According to PBEsol, neutral V$_{\mathrm{Te}}$ (site 1 of 6) in Zn$_{5}$Mg$_{2}$STe$_{6}$ (R3m, #160) (simulation box of 42 atoms) has a calculated widest DOS gap near the Fermi level E$_{F}$ of 0.661 eV and a calculated energy separation between the highest filled and lowest empty states of 0.661 eV.
At the GW (G0W0@r²SCAN) level, vanadium on the Ti site in tetragonal lead titanate (P4mm, #99) (25% V substitution) shows a calculated widest DOS gap near the Fermi level E$_{F}$ of 2.071 eV and a calculated energy separation between the highest filled and lowest empty states of 2.071 eV.
At the PBEsol level, SnGe$_{4}$S$_{2}$Te$_{3}$ (Cm, #8) shows a calculated widest DOS gap near the Fermi level E$_{F}$ of 0.243 eV and a calculated energy separation between the highest filled and lowest empty states of 0.243 eV.
At the HSE06 level, N$_{\mathrm{O}}$ (site 1 of 9) in ScLuLa$_{4}$O$_{9}$ (Cm, #8) (site fraction 1/18) shows a calculated widest DOS gap near the Fermi level E$_{F}$ of 2.501 eV, a calculated energy separation between the highest filled and lowest empty states of 2.501 eV, a net spin magnetic moment per cell of 1 Bohr magnetons and a largest on-site spin moment of 0.788 Bohr magnetons.
At the HSE06+D3(BJ) level, AlBN$_{2}$ (Imm2, #44) shows a calculated widest DOS gap near the Fermi level E$_{F}$ of 3.642 eV and a calculated energy separation between the highest filled and lowest empty states of 3.642 eV.
At the rSCAN level, As$_{\mathrm{Si}}$ in wadsleyite (magnesium orthosilicate) (site fraction 1/4) shows a calculated widest DOS gap near the Fermi level E$_{F}$ of 2.378 eV and a calculated energy separation between the highest filled and lowest empty states of 0.865 eV. Measurements on undoped Mg2SiO4 (forsterite, Pnma) find a band gap of 7.8 eV.
According to r2SCAN, MgGa2SiN4 (I-42m) has a calculated widest DOS gap near the Fermi level E$_{F}$ of 3.324 eV and a calculated energy separation between the highest filled and lowest empty states of 3.324 eV.
At the r²SCAN+SOC level, Ti$_{\mathrm{Sc}}$ (site 1 of 3) in AlIn$_{3}$Sc$_{3}$N$_{7}$ (R3m, #160) (site fraction 1/9) shows a calculated widest DOS gap near the Fermi level E$_{F}$ of 1.214 eV and a calculated energy separation between the highest filled and lowest empty states of 0.000 eV.
According to HSE06, Br$_{\mathrm{I}}$ in a sheet of TlCaTeI (site fraction 1/9) has a calculated widest DOS gap near the Fermi level E$_{F}$ of 3.008 eV and a calculated energy separation between the highest filled and lowest empty states of 3.008 eV.
At the evGW0@r²SCAN level, AlHg$_{2}$AgSe$_{4}$ (I$\bar{4}$2m, #121) shows a calculated widest DOS gap near the Fermi level E$_{F}$ of 0.609 eV and a calculated energy separation between the highest filled and lowest empty states of 0.609 eV.
At the HSE06 level, Cr$_{\mathrm{Ge}}$ in germanium diselenide (I$\bar{4}$2d, #122) (site fraction 1/10) shows a calculated widest DOS gap near the Fermi level E$_{F}$ of 1.304 eV, a calculated energy separation between the highest filled and lowest empty states of 1.304 eV, a net spin magnetic moment per cell of 2 Bohr magnetons and a largest on-site spin moment of 2.525 Bohr magnetons. In experiments on undoped GeSe2 (amorphous), the optical gap is 2.25 eV.
At the OFR2 level, neutral V$_{\mathrm{In}}$ (site 2 of 2) in Al$_{3}$In$_{4}$Sb$_{7}$ (Imm2, #44) (simulation box of 28 atoms) shows a calculated widest DOS gap near the Fermi level E$_{F}$ of 0.292 eV and a calculated energy separation between the highest filled and lowest empty states of 0.000 eV.
According to PBEsol, Fe substituting for Sn in Sn6SiO8 (I-4m2) (1 in 12) (remark: doubtful) has a calculated widest DOS gap near the Fermi level E$_{F}$ of 0.598 eV.
At the PBEsol level, Cd$_{\mathrm{Ga}}$ (6-fold site) in α-Ga$_{4}$GeO$_{8}$ (C2/m, #12) (site fraction 1/8) (remark: doubtful: the cell isn't fully relaxed) shows a calculated widest DOS gap near the Fermi level E$_{F}$ of 1.840 eV and a calculated energy separation between the highest filled and lowest empty states of 0.000 eV.
At the PBEsol level, neutral Se$_{\mathrm{S}}$ in PdRb$_{2}$SSe (Cmc2$_{1}$, #36) (simulation box of 30 atoms) shows a calculated widest DOS gap near the Fermi level E$_{F}$ of 0.993 eV and a calculated energy separation between the highest filled and lowest empty states of 0.993 eV.
According to optB88-vdW, a neutral O vacancy (site 8 of 10) in TaNbV2O10 (P1) (28-atom cell) (remark: doubtful) has a calculated widest DOS gap near the Fermi level E$_{F}$ of 1.573 eV.
At the r²SCANh level, S$_{\mathrm{Se}}$ in Ir$_{2}$ZnSe$_{4}$ (I4$_{1}$/amd, #141) (site fraction 1/16) shows a calculated widest DOS gap near the Fermi level E$_{F}$ of 1.518 eV and a calculated energy separation between the highest filled and lowest empty states of 1.518 eV.
According to HSE06+D3(BJ), neutral Te$_{\mathrm{Ga}}$ in digallium pentatelluride (C2/m, #12) (simulation box of 35 atoms) has a calculated widest DOS gap near the Fermi level E$_{F}$ of 0.790 eV and a calculated energy separation between the highest filled and lowest empty states of 0.000 eV. In the lab, Ga2Te5 (I4/m) shows a smallest direct gap of 1.36 eV (film, optical absorption corrected for scattering).
According to HSE06, RbNaTa2O6 (P4/mmm) has a calculated widest DOS gap near the Fermi level E$_{F}$ of 3.520 eV and a calculated energy separation between the highest filled and lowest empty states of 3.520 eV.
According to r²SCAN0, Bi substituting for Pb in La2PbTiO6 (R3) (1 in 4) (remark: doubtful) has a calculated widest DOS gap near the Fermi level E$_{F}$ of 2.780 eV.
According to B1WC, K2TlGaF6 (R-3) has a calculated widest DOS gap near the Fermi level E$_{F}$ of 6.093 eV and a calculated energy separation between the highest filled and lowest empty states of 6.093 eV.
According to r²SCAN+D3(BJ)-ATM, Te$_{\mathrm{S}}$ in stannite copper zinc silicon sulfide (site fraction 1/16) has a calculated widest DOS gap near the Fermi level E$_{F}$ of 1.299 eV and a calculated energy separation between the highest filled and lowest empty states of 1.299 eV. Experimentally, undoped Cu2ZnSiS4 (orthorhombic, wurtzite-derived, Pmn21) has a band gap of 3.04 eV.
According to PBEsol, Zn$_{\mathrm{Al}}$ (site 1 of 5) in Al$_{5}$GaP$_{4}$As$_{2}$ (P3m1, #156) (20% Zn substitution) (remark: doubtful) has a calculated widest DOS gap near the Fermi level E$_{F}$ of 0.215 eV.
According to LDA, In$_{\mathrm{Mg}}$ in ZnCd$_{2}$MgTe$_{4}$ (P1, #1) (site fraction 1/4) has a calculated widest DOS gap near the Fermi level E$_{F}$ of 0.705 eV and a calculated energy separation between the highest filled and lowest empty states of 0.000 eV.
At the r2SCAN level, magnesium aluminate (Cmcm, #63) shows a calculated widest DOS gap near the Fermi level E$_{F}$ of 6.165 eV and a calculated energy separation between the highest filled and lowest empty states of 6.165 eV.
According to HSE06, K2Li2ThS4 (C2/m) has a calculated widest DOS gap near the Fermi level E$_{F}$ of 3.531 eV and a calculated energy separation between the highest filled and lowest empty states of 3.531 eV.
At the PBEsol level, Al$_{\mathrm{Cd}}$ (site 1 of 3) in Hg$_{3}$Cd$_{3}$MgS$_{7}$ (P1, #1) (site fraction 1/6) shows a calculated widest DOS gap near the Fermi level E$_{F}$ of 0.433 eV and a calculated energy separation between the highest filled and lowest empty states of 0.000 eV.
At the HSE06 level, Zn$_{2}$KCsAs$_{2}$ (P$\bar{3}$m1, #164) shows a calculated widest DOS gap near the Fermi level E$_{F}$ of 1.130 eV and a calculated energy separation between the highest filled and lowest empty states of 1.130 eV.
At the HSE06 level, ordered Ta$_{1.5}$Nb$_{0.5}$O$_{5}$ (P1, #1) shows a calculated widest DOS gap near the Fermi level E$_{F}$ of 4.482 eV and a calculated energy separation between the highest filled and lowest empty states of 4.482 eV.
At the r²SCANh level, As$_{\mathrm{S}}$ (site 2 of 2) in Zn$_{2}$Cd$_{2}$S$_{3}$Se (Fmm2, #42) (site fraction 1/12) (remark: doubtful) shows a calculated widest DOS gap near the Fermi level E$_{F}$ of 0.923 eV.
At the HSE06 level, neutral V$_{\mathrm{Zn}}$ (site 1 of 3) in 6H-zinc sulfide (simulation box of 36 atoms) (remark: doubtful: the moment doesn't fit the electron count, so bands are partly filled on this k-mesh) shows a calculated widest DOS gap near the Fermi level E$_{F}$ of 2.899 eV, a calculated energy separation between the highest filled and lowest empty states of 0.000 eV, a net spin magnetic moment per cell of 0.998 Bohr magnetons and a largest on-site spin moment of 0.294 Bohr magnetons. As measured, undoped ZnS (6H, P63mc) has a band gap of 3.84 eV.
At the HSE06 level, CuLaS$_{2}$ (P2$_{1}$/c, #14) shows a calculated widest DOS gap near the Fermi level E$_{F}$ of 2.193 eV and a calculated energy separation between the highest filled and lowest empty states of 2.193 eV.